Simulation summary

Calculations on Ba3Ge4 in Immm (at 6 GPa) with r2SCAN meta-GGA yield a calculated band gap of 0.00 eV.

With CAM-B3LYP, we obtain for SrTaNO<sub>2</sub> in Ima2 (-3% biaxial strain in the (001) plane) a calculated band gap of 4.57 eV. Experiment gives unstrained SrTaNO2 (perovskite, I4/mcm) an optical gap of 2.2 eV (diffuse reflectance).

Calculations on alpha-O with HSE06+D3 yield a calculated band gap of 4.30 eV.

Calculations on Xe in Im-3m (at 1.5 GPa) with r2SCAN meta-GGA yield a calculated band gap of 6.99 eV. In the lab, Xe (Fm-3m) at ambient pressure shows an optical gap of 8.36 eV (n=1 exciton in VUV absorption).

With HSE06 hybrid DFT, we obtain for VRh<sub>2</sub> intermetallic in I4/mmm a calculated band gap of 0.00 eV.

With HSE06 hybrid DFT, we obtain for RhNiCu<sub>3</sub>Al<sub>5</sub> intermetallic in P4mm (+2% biaxial strain in the (100) plane, other dimensions held) a calculated band gap of 0.00 eV.

Calculations on TeBr in P-1 with rev-vdW-DF2 (remark: doubtful: it relaxed to a cell whose proportions differ from the given one's by over 8%) yield a calculated band gap of 0.61 eV.

With r2SCAN meta-GGA, we obtain for Pb4GeS5 in I4 (-1.6% biaxial strain in the (001) plane) a calculated band gap of 0.81 eV.

With HISS, we obtain for C9H11ClN2O in P-1 (at 1 GPa) a calculated band gap of 3.92 eV.

With HSE06 hybrid DFT, we obtain for CdLaAu<sub>2</sub>Zn<sub>2</sub> intermetallic in P-3m1 a calculated band gap of 0.00 eV.

Calculations on the magnesium cadmium zinc telluride Mg<sub>2</sub>CdZnTe<sub>4</sub> in P-4m2 with DD-RSH-CAM yield a calculated band gap of 2.66 eV.

Calculations on C<sub>4</sub>N<sub>5</sub>S<sub>3</sub> in P-1 with BEEF-vdW yield a calculated band gap of 0.00 eV.

With DD-r2SCANH, we obtain for C<sub>5</sub>H<sub>13</sub>Cl<sub>3</sub>N<sub>2</sub>Cd in P2<sub>1</sub> (on the lattice of C5H13Cl3N2Zn) a calculated band gap of 7.81 eV.

Calculations on the lithium manganese chloride Li<sub>2</sub>MnCl<sub>4</sub> in I-4 with r2SCAN meta-GGA yield a calculated band gap of 4.13 eV.

With DFT-LDA, we obtain for the rhodium palladium arsenide RhPdAs in P4/nmm (+0.8% uniaxial strain along [100]) a calculated band gap of 0.00 eV.

With HSE06 hybrid DFT, we obtain for the silver zinc indium selenide AgZn<sub>2</sub>InSe<sub>4</sub> in Pm (on the lattice of AgZn2GaSe4) a calculated band gap of 0.68 eV.

With HSE12s, we obtain for B<sub>2</sub>SbAs in Cm (+2% uniaxial strain along [100]) a calculated band gap of 1.12 eV.

Calculations on Gd<sub>2</sub>Rh<sub>3</sub>Al intermetallic in R-3m (at 2.5 GPa) with HSE06 hybrid DFT yield a calculated band gap of 0.00 eV.

Calculations on La<sub>4</sub>CoAg<sub>2</sub> intermetallic in C2/m with WC yield a calculated band gap of 0.00 eV.

Calculations on MgIrSn<sub>2</sub> intermetallic in Cmcm (+3% uniaxial strain along [001]) with HSE06 hybrid DFT yield a calculated band gap of 0.00 eV.

Calculations on Ge<sub>2</sub>AlTaO<sub>6</sub> in R3 with HSEsol yield a calculated band gap of 3.06 eV.

Calculations on BaAg2GeSSe3 in P1 with DFT-LDA (remark: doubtful: the gap is so narrow that the bands may be crossed or inverted) yield a calculated band gap of 0.10 eV.

With MS-PBEl, we obtain for the silver nickel oxide AgNiO<sub>2</sub> in C2/c a calculated band gap of 0.00 eV.

With HSE06 hybrid DFT, we obtain for the titanium tantalum thallium carbide Ti<sub>3</sub>TaTl<sub>2</sub>C<sub>2</sub> in P3m1 (at 1.5 GPa) a calculated band gap of 0.00 eV.

With HSE06 hybrid DFT, we obtain for YInGaN3 in Imm2 a calculated band gap of 1.65 eV.

With PBEsol+D3(BJ), we obtain for BiInNa2I6 in R3, No. 146 (ε_biax = +1% in the (0001) plane) a calculated band gap of 1.72 eV.

With HSE06+D3, we obtain for C<sub>3</sub>H<sub>5</sub>N<sub>9</sub> in P-1 (+3% biaxial strain in the (001) plane, other dimensions held) a calculated band gap of 4.75 eV.

Calculations on the nickel nitride Ni<sub>8</sub>N in Fm-3m (+0.5% uniaxial strain along [001]) with HSE06 hybrid DFT yield a calculated band gap of 0.00 eV.

With vdW-DF3-opt2, we obtain for BiAlO3 in R3m a calculated band gap of 2.45 eV.

Calculations on the cesium thallium niobium sulfide CsTl<sub>2</sub>NbS<sub>4</sub> in I-42m with DFT (PBEsol) yield a calculated band gap of 2.32 eV.

With GAM, we obtain for FeRh2Al in P4/mmm (spins up-up-down) a calculated band gap of 0.00 eV.

Calculations on CsRbF4 in C2/m with HSE06 hybrid DFT yield a calculated band gap of 0.74 eV.